Computed values

Calculations on tetragonal CdHgMg2S4 (#115) with r2SCAN+rVV10 yield a cell volume per atom of 23.8 Å³ per atom. Calculations on ZrSI (Pmmn) with r2SCAN+rVV10 yield a cell volume per atom of 27.8 Å³ per atom. Calculations on SnTi3C2 MAX phase with r²SCAN yield a cell volume per atom of 13.3 Å³ per atom. With r2SCAN+rVV10, we obtain for monoclinic SnHgCu2Te3Se (#8) a cell volume per atom of 28.4 Å³ per atom. With r2SCAN+rVV10, we obtain for tetragonal NbYGe (#129) a cell volume per atom of 21.0 Å³ per atom. With r²SCAN, we obtain for cubic YB6 (#221) a cell volume per atom of 9.8 Å³ per atom. With r²SCAN, we obtain for VCr2Si6 (C222) a cell volume per atom of 11.9 Å³ per atom. With r²SCAN, we obtain for Ti2Si (I4/mcm) a cell volume per atom of 15.4 Å³ per atom. With r²SCAN, we obtain for orthorhombic Zn2Au10Ca (#69) a cell volume per atom of 18.4 Å³ per atom. With r²SCAN, we obtain for monoclinic In2SeS2 (#9) a cell volume per atom of 27.9 Å³ per atom. Calculations on Cd3BeS4 (Pmn21) with r²SCAN yield a cell volume per atom of 22.1 Å³ per atom. Calculations on cubic RhCaNaH6 (#216) with r²SCAN yield a cell volume per atom of 10.2 Å³ per atom. Calculations on cubic GaCu3 (#221) with r²SCAN yield a cell volume per atom of 12.1 Å³ per atom. In the lab, Ti2BaO5 (C2) shows a volume of 12.70 Å³/atom (293 K, diffraction). Calculations on orthorhombic Ti2BaO5 (#64) with r²SCAN yield a cell volume per atom of 13.2 Å³ per atom. With r²SCAN, we obtain for monoclinic Sc2GeTe4 (#12) a cell volume per atom of 29.9 Å³ per atom. Calculations on tetragonal Hg3CuSe4 (#121) with r2SCAN+rVV10 yield a cell volume per atom of 26.3 Å³ per atom.